At the RPBE level, Hf2ScKO6 (space group Amm2, no. 38) shows a hole effective mass (harmonic mean over directions) of 1.843 m0.

According to LDA, Sc2ZnGeO6 (space group P-6m2, no. 187) has a calculated minimum direct band gap of 0.353 eV.

According to PBEsol, alpha-cristobalite SiO2 has an average electron effective mass of 0.54 m0. Measurements on SiO2 (amorphous) find an electron mass of 0.5 m_e (film, tunnelling effective mass, thermally grown thin oxide, Fowler-Nordheim tunnelling).

According to PET-OMat-S (machine-learned potential), Pt3Co4Fe7 (space group P4/mmm, no. 123) has a volume per atom of 12.6 A^3/atom.

At the r2SCAN level, CoRh (space group Fd-3m, no. 227) (remark: doubtful: it includes the strain energy of another functional's geometry) shows an E_form of 0.04 eV atom⁻¹.

According to HSE06@PBE, AlLaO3 (space group Imma, no. 74) (-3% biaxial strain parallel to (001)) has a calculated band gap Eg of 5.32 eV. As measured, unstrained AlLaO3 (perovskite, R-3c) has a band gap of 5.6 eV.

According to PBEsol, phenacite-type Ge3N4 (+0.5% uniaxial deformation along [1-100]) has an E_strained − E_unstrained of 0.179 meV atom⁻¹ and a uniaxial stress σ (positive in tension) of 1.054 GPa.

According to PBE, HgTe (space group F-43m) (remark: without LO-TO splitting) has a highest Γ-point phonon frequency of 98 cm^-1. Experiment gives HgTe (zinc blende, F-43m) a highest zone-centre phonon of 116 cm⁻¹ (film, 1.5 K, resonant Raman scattering).

At the mBJ level, ZrI4 (space group P-43m, no. 215) (+1% biaxial strain parallel to (001)) (remark: doubtful) shows an average electron effective mass of 2.25 m0.

According to MACE-MPA-0+D3(BJ) (machine-learned potential), InSbSe2Te (space group R3m, no. 160) (-1% biaxial strain parallel to (0001)) has an E_strained − E_unstrained of 1.202 meV atom⁻¹ and a direction-averaged in-plane stress σip (positive for tension) of -0.717 GPa.

At the PBEsol level, AlPtMo6 (space group Pm-3, no. 200) (-0.8% biaxial strain parallel to (110)) shows a D_calc of 11.07 g/cm3, a ⟨dNN⟩ of 2.504 Å, a shortest center-to-vertex distance in the Al coordination polyhedron of 2.737 Å, a maximum first-shell bond length around aluminum of 2.766 Å and a lattice strain Δd/d0 of the (110) planes of 0.686 %.

At the PBE level, WCrO6 (space group Cmm2) (+3.6% shear strain between [010] and [001]) (remark: doubtful) shows an average electron effective mass of 1.02 m0.

According to PBEsol, ThCr2Si2-type SrPd2Sb2 (space group I4/mmm) (+1.5% biaxial strain in the (001) plane) has a volume per atom of 23.5 A^3/atom.

According to HSEsol, cubic RuTe2 (at p = 6 GPa) has a calculated band gap Eg of 0.61 eV. In experiments on RuTe2 (Pa-3) at ambient pressure, the band gap is 0.39 eV (single crystal, optical absorption).

At the PBE+D3(BJ) level, InGaS2 (space group P-6m2) (at 1 GPa) shows a relative change in volume ΔV/V0 of -2.985 %.

According to PBEsol, B2 CoHf (space group Pm-3m, no. 221) (remark: not the ground state; doubtful) has a total magnetic moment per atom of 0.20 μB/atom.